Computed values

## orthorhombic Li$_{2}$TiTeO$_{6}$ (Pnn2)
DFT (r2SCAN) results
r2SCAN-calculated ε$_{inf}$: 4.18

## orthorhombic CsCuSc$_{2}$Se$_{4}$ (Cmcm)
r2SCAN+rVV10 results
shear modulus of elasticity: 29 GPa
Young's modulus E: 75 GPa

## monoclinic NaTaWO$_{6}$ (Cc)
hybrid DFT (HSE06) results
calculated energy band gap: 3.67 eV

## Sr2Si3O8 (P21), (001) surface
DFT (r2SCAN) results
γ$_{surf}$: 1.08 J/m^2

## orthorhombic Sr$_{2}$CdS$_{3}$ (Pnma)
G0W0 with spin-orbit coupling results
calculated energy band gap: 3.87 eV

## caesium silver bismuth chloride double perovskite
HSEsol results
calculated E$_{g}$ (direct): 3.77 eV
calculated band gap with SOC: 2.25 eV
mass density: 4.31 g/cm^3
formation energy with respect to competing phases: -15 meV per atom
measured: band gap = 2.77 eV (elpasolite (double perovskite), powder, indirect)

## orthorhombic Mg$_{7}$Zn$_{3}$Ni$_{5}$O$_{15}$ (Imm2)
hybrid DFT (HSE06) results
calculated E$_{g}$ (direct): 4.17 eV
mass density: 5.36 g/cm^3
formation energy with respect to competing phases: 26 meV per atom

## TiSi2N4 (R-3), (0001) surface
DFT (r2SCAN) results
γ$_{surf}$: 2.15 J/m^2

## orthorhombic KCaLaF$_{6}$ (Cmcm)
DFT (r2SCAN) results
formation energy from the elements: -4.06 eV/atom

## tetragonal Cu$_{2}$GaAlTe$_{4}$ (I$\bar{4}$)
DFT (r2SCAN) results
formation energy from the elements: -0.38 eV/atom

## monoclinic Gd$_{2}$ScGaO$_{6}$ (P2$_{1}$/c)
HSE06, of the electrons alone, at long wavelengths results
birefringence: 0.039
n: 2.047

## PaCo2Zn (Fm-3m)
DFT (r2SCAN) results
net spin moment: 0.31 μ_B/atom

## trigonal Sc$_{6}$MgN$_{2}$ (P$\bar{3}$m1)
DFT (r2SCAN) results
mass density: 3.20 g/cm^3
formation energy with respect to competing phases: 27 meV per atom
cohesive energy of the solid: 4.90 eV/atom
DOS at E$_{F}$: 0.46 per eV per atom

## trigonal Rb$_{2}$Mg$_{7}$Mo$_{12}$O$_{32}$ (P3m1)
DFT (r2SCAN) results
net spin moment: 0.00 μ_B/atom

## W8Fe2Al (Cmmm)
DFT (r2SCAN) results
average volume per atom: 15.2 A^3/atom

## hexagonal Zr$_{4}$TlB$_{7}$ (P$\bar{6}$m2)
a learned potential, on slabs that it relaxed and DFT didn't results
average surface energy of the equilibrium crystal shape from slabs relaxed with a machine-learned potential rather than DFT: 1.68 J/m^2
surface area share of the dominant form in the equilibrium morphology (slabs relaxed by ML potential, not DFT): 63 %
flatness of the Wulff polyhedron based on surface slabs relaxed only with a machine-learned force field: 3.44
elongation of the equilibrium crystal shape from slabs relaxed with a machine-learned potential rather than DFT: 1
Wulff shape sphericity (MLIP-relaxed slabs, no DFT relaxation): 0.72

## Au2TiTe6 (P-31m)
r2SCAN+D4 results
calculated energy band gap: 0.00 eV

## monoclinic ZrRhIr$_{2}$PdAu (C2/m)
DFT (r2SCAN) results
shear modulus of elasticity: 93 GPa
Young's modulus E: 244 GPa

## 3C-metallic silver
DFT (r2SCAN) results
mass density: 10.34 g/cm^3
cohesive energy of the solid: 2.86 eV/atom
DOS at E$_{F}$: 0.258 per eV per atom
measured: density = 10.5 g/cm³ (cubic close-packed), cohesive energy = 68.4 kcal/mol (298 K)

## MgTe (Fm-3m), no spin
r2SCAN+rVV10 results
average volume per atom: 26.0 A^3/atom
measured: MgTe (P63mc): volume = 33.00 Å³/atom (diffraction)

## triclinic CsAlAs$_{2}$S$_{5}$ (P1)
DFT (r2SCAN) results
average volume per atom: 28.2 A^3/atom

## hexagonal Mg$_{3}$BSb$_{3}$ (P6$_{3}$/m)
r2SCAN+rVV10 results
average volume per atom: 33.5 A^3/atom

## monoclinic Ta$_{11}$Se$_{2}$S$_{3}$ (C2/m)
r2SCAN+rVV10 results
bulk elastic modulus: 115 GPa

## rhombohedral Lu$_{6}$Pt$_{7}$Cu (R$\bar{3}$), (3$\bar{2}$$\bar{1}$2) slab
DFT (r2SCAN) results
E$_{vac}$ − E$_{F}$: 3.69 eV

## triclinic CaBi$_{7}$V$_{8}$O$_{32}$ (P1), gap: HSE06, wavelength: 589, thickness: 500
DFT (r2SCAN) results
calculated Kane energy parameter of the lowest vertical band-to-band transition: 0.02 eV

## Y2Mn3Te3O18 (P321)
r2SCAN+rVV10 results
mass density: 5.24 g/cm^3
formation energy with respect to competing phases: 14 meV per atom
cohesive energy of the solid: 5.00 eV/atom

## triclinic PbIn$_{16}$Se$_{7}$S$_{16}$ (P1)
HSEsol results
average volume per atom: 30.1 A^3/atom

## monoclinic RaHfSe$_{3}$ (C2/m)
DFT (r2SCAN) results
formation energy from the elements: -1.88 eV/atom

## HfSiO4 (I41/amd), element: Si
r2SCAN, initial state alone results
average Si 2p3/2 binding energy in the initial-state approximation: 97.16 eV
initial-state ΔE$_{B}$ of Si 2p3/2 (max − min over sites): 0.00 eV

## monoclinic Pr3SmPd2Sn2O14 (C2/m)
DFT (r2SCAN) results
remark: 4f levels left out
calculated energy band gap: 1.06 eV

## Ca2Co14B (P42/mnm)
DFT (r2SCAN) results
largest atom-resolved magnetic moment: 2.00 μB
magnetization: 1.27 T
absolute DOS spin polarization at E$_{F}$: 46 %
lowest energy among non-FM spin configurations, referenced to FM: 46 meV per magnetic atom

## monoclinic GdCu$_{11}$(BO$_{4}$)(PO$_{4}$)$_{3}$ (Cm)
DFT (r2SCAN) results
calculated energy band gap: 0.83 eV